According to DFT-HSE06, SiP2 [Pnma] has a calculated VBM–CBM gap of 0.92 eV. When SiP2 (Pbam) is measured, the optical gap is 1.89 eV (300 K, optical absorption).
According to DD-r2SCANH with spin-orbit coupling, triclinic Cs<sub>3</sub>Al<sub>3</sub>OSe<sub>4</sub>S [#2] has a calculated VBM–CBM gap of 5.11 eV.
At the DFT-HSE06 level, orthorhombic RbGeSbO<sub>5</sub> [#33] shows a calculated VBM–CBM gap of 4.31 eV.
At the DFT-HSE06 level, rhombohedral MgAl<sub>3</sub>(NO<sub>2</sub>)F<sub>12</sub> [#166] shows a calculated VBM–CBM gap of 5.55 eV.
At the DFT-HSE06 level, cubic Ba<sub>16</sub>InGa<sub>7</sub>Nb<sub>8</sub>O<sub>48</sub> [#225] shows a calculated VBM–CBM gap of 4.79 eV.
At the DFT-HSE06 level, orthorhombic Lu<sub>2</sub>SnS<sub>5</sub> [#44] shows a calculated VBM–CBM gap of 2.58 eV.
At the DFT-PBEsol level, cubic Sr<sub>2</sub>AlGeO<sub>6</sub> [#225] shows a calculated VBM–CBM gap of 0.00 eV.
According to DFT-HSE06, monoclinic Ca<sub>2</sub>(O<sub>2</sub>)F<sub>2</sub> [#12] has a calculated VBM–CBM gap of 4.90 eV.
According to DFT-HSE06, monoclinic vanadia [#12] has a calculated VBM–CBM gap of 3.54 eV. In the lab, V2O5 (Pmmn) shows a band gap of 2.1 eV.
At the DFT-r2SCAN level, tetragonal aurous bromide [#129] shows a calculated VBM–CBM gap of 0.32 eV.
At the DFT-HSE06 level, ferroelectric sodium nitrite shows a calculated VBM–CBM gap of 4.36 eV. In experiments on it, the optical gap is 3.14 eV (293.15 K, optical absorption edge).
According to DFT-HSE06, trigonal MgCd<sub>2</sub>Sb<sub>2</sub> [#164] has a calculated VBM–CBM gap of 0.00 eV.
At the DFT-HSE06 level, tetragonal CsAg<sub>3</sub>Hg<sub>2</sub>SnAs<sub>4</sub>Se<sub>12</sub> [#112] shows a calculated VBM–CBM gap of 1.79 eV.
According to DFT-r2SCAN, orthorhombic LaNbVB<sub>6</sub> [#38] has a calculated VBM–CBM gap of 0.00 eV.
According to r2SCAN+rVV10, rhombohedral Mg<sub>2</sub>TaN<sub>2</sub> [#166] has a calculated VBM–CBM gap of 0.00 eV.
At the r2SCAN+D4 level, ZrI2 [P63/mmc] shows a calculated VBM–CBM gap of 0.60 eV. Experimentally, ZrI2 (α (β-MoTe2 type), P21/m) has a band gap of 0.1 eV (approximate, electrical).